1. Al2AsSb in P3m1: LDA+SOC (remark: doubtful: the gap is so narrow that the bands may be crossed or inverted) theoretical smallest direct gap 0.118 eV
2. Hf2ZrS3Se3, free-standing 2D crystal: DFT (PBE) lattice constant a 3.721 Å, lattice constant b 19.31 Å, mean distance to the nearest neighbour 2.597 Å, height between the outermost atoms 3.259 Å
3. MnS in I-4m2, (001) plane strained biaxially by +1%: DFT (PBEsol) volume 19.4 Å³/atom; vs measured: unstrained MnS (F-43m): volume = 21.95 Å³/atom (diffraction)
4. Na2Bi2S3Se in Imm2, +1.6% uniaxial strain along [001]: DFT (PBE) longest distance from S to its first shell of neighbours 3.362 Å, mean transverse strain -0.173 %
5. Zn5Ga3 in R-3m: PET-OMAD-S (machine-learned potential) (remark: without LO-TO splitting) highest zone-center phonon frequency 217 cm-1
6. Zn3As2 in Pn-3m: r2SCAN meta-GGA volume 20.1 Å³/atom; vs measured: volume = 19.61 Å³/atom (diffraction)
7. In2GaAlSe6, free-standing 2D crystal, in-plane ε_xx = ε_yy = +6%: PET-MAD-S 1.6 (machine-learned potential) energy relative to the unstrained cell 33.47 meV/atom, mean in-plane stress, positive in tension 1.726 N/m
8. Mn2FeP2O8 in P21/c: PBE+U volume 12.6 Å³/atom
9. hexagonal CsMgCl3, (0001) plane strained biaxially by +0.5%: PBEsol+D3(BJ) volume 26.0 Å³/atom
10. Co3Pt4Sn4 in P3m1: SevenNet-0 (machine-learned potential) bulk modulus 142 GPa
11. GaInSb2 in C2/m: r2SCAN meta-GGA lowest optical phonon at the zone centre (negative if imaginary) 17.35 cm⁻¹
12. WTe2, sheet, -1.5% biaxial strain in its plane: HSE06@PBE (remark: doubtful: the step to a band edge, which was taken from another method's bands, may not hold here) theoretical smallest direct gap 1.799 eV